{"compound": "monoclinic NiFe3O5F", "space_group": "P21, no. 4", "method": "r2SCAN+U fit to orders", "spin-wave bandwidth (total-energy mapping method) [meV]": 107, "Weiss temperature θ from a fit to spin-configuration energies [K]": -880, "magnon speed from a fit to the energies of magnetic configurations [km s⁻¹]": 29.1, "mean-field Néel temperature T_N from energy mapping [K]": 892}
{"compound": "Ta2Ni3Si Laves phase", "method": "DFT-r2SCAN", "highest magnetic moment on any atom [μB]": 0.57, "μ_0M_s [T]": 0.44, "absolute value of the spin polarization at EF [%]": 5}
{"compound": "monoclinic In2Te3", "space_group": "P21, no. 4", "method": "r2SCAN+rVV10", "volume [Å3/atom]": 38.0, "measured": "In2Te3 (F-43m): volume 35.18 Å³/atom (diffraction)"}
{"compound": "trigonal EuBe2As2", "space_group": "P-3m1, no. 164", "method": "DFT-r2SCAN", "compression modulus [GPa]": 73}